Computed values

When MgCa₂O₂I₂ (C2/m) is calculated with HSE06+BSE, the reflectance at 589 nm is 13.88 % and the index of refraction at 589 nm is 2.187.
When InCo₂Mn (Fm3̄m) (cell parameters taken from MnCo₂Al) is calculated with DFT-PBEsol, the D(E) averaged from about 0.2 eV below to about 0.2 eV above EF is 0.553 states/eV per atom, the average vF is 2.281 10⁵ m/s, the spin polarization around the Fermi energy is 71.14 %, the VRH shear modulus G is 109.9 GPa, the Young's modulus E in the Hill approximation is 297.8 GPa and the elastic constant C11 is 409.3 GPa.
We ran DFT (LDA) on AuPd₂Pt (P4/mmm) (+3% equibiaxial strain in (001), other strain components zero) and found that its D(E) averaged from about 0.2 eV below to about 0.2 eV above EF is 1.554 states/eV per atom, its average vF is 2.577 10⁵ m/s, its E_strained − E_unstrained is 37.53 meV per atom and its average in-plane normal stress (+ tensile, − compressive) is 12.37 GPa.
We ran r2SCAN+D3(BJ) on VHf₂S₆ (R3̄) (biaxially strained by -3% in the (0001) plane) and found that its total magnetic moment per atom is 0.1 μB per atom.
We ran PET-MAD-S 1.6 (machine-learned potential) on ZrAuGa (P-6m2) and found that its formation energy is -0.7 eV/atom.
We ran DFT-r2SCAN on Cu₇MgS₅Se₃ (P3m1) and found that its theoretical density is 4.755 g/cm3, its avg. NN distance rNN is 2.272 Å, its lattice parameter a is 3.744 Å, its c is 24.93 Å and its average of the 4 shortest interatomic distances from the Cu site is 2.291 Å.
When PdTiGe (P6̄m2) is calculated with PET-OMat-S (machine-learned potential), the volume is 16 Å3/atom. In the lab, PdTiGe (P-62m) shows a volume of 15.52 Å³/atom (293 K, diffraction).
We ran DFT-HSE06 on TiBaO₃ (Amm2) ([001], [010] shear strain component = +5.4%) and found that its computed min. direct gap is 4.067 eV, its E_strained − E_unstrained is 1.703 meV per atom and its τ is 0.779 GPa. As measured, unstrained TiBaO3 (tetragonal, P4mm) has a smallest direct gap of 3.05 eV (single crystal, 298 K, from k^2 extrapolation, optical absorption edge).
We ran DFT-r2SCAN on Sn₃Ni₄Ti (I4/mmm) and found that its D(E) averaged from about 0.2 eV below to about 0.2 eV above EF is 0.431 states/eV per atom.
When CoC4N2H4Br2 (Cmmm) (on the lattice of CoC4N2H4Cl2) is calculated with SOGGA11, the total magnetic moment per atom is 0.1 μB per atom.
When Fe3AlInSi3 (P-1) (-1% biaxial strain in the (001) plane) is calculated with evGW0@r2SCAN (remark: doubtful), the computed energy gap is 0.9 eV.
When PbCo₇ (I4/mmm) is calculated with DFT (LDA), the D(E) averaged from about 0.2 eV below to about 0.2 eV above EF is 1.370 states/eV per atom, the spin polarization around the Fermi energy is -67.85 % and the highest spin moment of any atom is 1.522 μB.